| Formula | Symmetry | System | experimental value | Method | Remark | Result |
|---|---|---|---|---|---|---|
| TlBiSe4 | P4/nbm, no. 125 | - | - | r2SCAN+rVV10 | without spin-orbit coupling | theoretical band gap 0.0 eV |
| VRuP | F-43m | - | - | r2SCAN | - | density 6.88 g/cm³; energy above competing phases 168 meV/atom; cohesive energy 5.41 eV/atom |
| PaB4 | P4/mbm, no. 127 | - | - | r2SCAN | - | phonon-limited resistivity at 300 K 20 μΩ cm |
| YTh2N | P6_3/mmc, no. 194 | - | - | r2SCAN | - | theoretical band gap 0.0 eV |
| elpasolite Cs2KCrF6 | - | - | volume = 18.25 Å³/atom (diffraction) | r2SCAN, at 300 K with vibrations | - | volume at 300 K with vibrations by r2SCAN 18.64 Å³ per atom |
| MnCo4 | I4/mmm, no. 139 | - | - | r2SCAN | - | volume 11 Å³/atom |
| NiCuAl2 | Fm-3m | - | - | r2SCAN | - | phonon-limited resistivity at 300 K 5 μΩ cm |
| VMo7 | P4/mmm, no. 123 | - | - | linear response in r2SCAN | - | electron-phonon coupling λ 0.33 |
| Ti3Ru2OsP3 | Amm2 | - | - | r2SCAN+rVV10 | - | shear modulus 114 GPa; Young's modulus 296 GPa |
| AlB2-type LuB2 | P6/mmm | (10-11) surface | - | r2SCAN | - | surface energy 2.2 J/m2 |
| Pd3PtZn4 | I4/mmm, no. 139 | - | - | r2SCAN | - | width of the hyperbolic range of photon energy 0.00 eV; chroma C* 7; lightness L* 80; redness a* 0.00; yellowness b* 7; least plasma energy over polarisations 6.08 eV |
| KTeOF3 | P2_1, no. 4 | - | - | HSE06 | - | theoretical band gap 5.9 eV |